Within GGA-PBEsol, Hf2TiN (P6_3/mmc) is found to have a density of states within about 0.2 eV of the Fermi level of 0.910 states/eV per atom, a shear modulus (Hill average) of 85.48 GPa, a Young's modulus (Hill average) of 216.8 GPa, an elastic constant C11 of 290.3 GPa, an elastic constant C12 of 115.5 GPa and an elastic constant C13 of 72.77 GPa. Cu2Sn (Fm-3m) was studied in WC (remark: without LO-TO splitting), where its highest zone-center phonon equals 192 cm-1. WH (P63/mmc) was studied in DFT-LDA, where its lowest optical phonon at the zone centre (negative if imaginary) equals 145.7 cm⁻¹. Ba4PtP (P2/m) (+0.5% biaxial strain in the (010) plane) was studied in r²SCAN, where its longest distance from P to its first shell of neighbours equals 3.176 Å. W10AgAu (C2/m) was studied in MACE-MPA-0 (machine-learned potential), where its formation energy equals 0.3 eV/atom. Within DFT-LDA, YBiO2I2 (P4mm) is found to have a formation energy of -2.3 eV/atom. triclinic CuWO4 (P-1) was studied in HSE (remark: not the ground state), where its lowest optical phonon at the zone centre (negative if imaginary) equals 91.25 cm⁻¹. Within HSE, YTeF (R-3m) is found to have a calculated smallest direct gap of 1.695 eV. ZrZnIn2 (P4/mmm) was studied in GGA-PBEsol, where its volume equals 19 Å³/atom. Ag2CuVTe4 (P-42m) was studied in r²SCAN, where its hole mass (harmonic mean over directions) equals 0.598 m_e. Within AM05, YZr2N3 (I4/mmm) (+0.5% biaxial strain in the (001) plane) is found to have a volume of 13 Å³/atom. Within r²SCAN, Ta3Pt2 (Fmmm) is found to have a density of states within about 0.4 eV of the Fermi level of 0.722 states/eV per atom and a highest zone-centre vibration of the computed cell of 176.3 cm⁻¹. TaPd2 (Immm) (-0.75% uniaxial strain along [001]) was studied in rVV10, where its volume equals 16 Å³/atom. In the lab, unstrained TaPd2 (Immm) shows a volume of 15.36 Å³/atom (diffraction). LaMn2AlGaC (P4mm) was studied in MS-PBEl, where its density of states within about 0.2 eV of the Fermi level equals 0.475 states/eV per atom, its spin polarisation near the Fermi level equals -11.69 % and its largest spin moment on one atom equals 1.322 μB. Within HSE, Sc4InSnC2 (P-6m2) is found to have a volume of 18 Å³/atom. TaW4N5 (Amm2) was studied in GGA-PBEsol, where its elastic Debye temperature equals 526.9 K.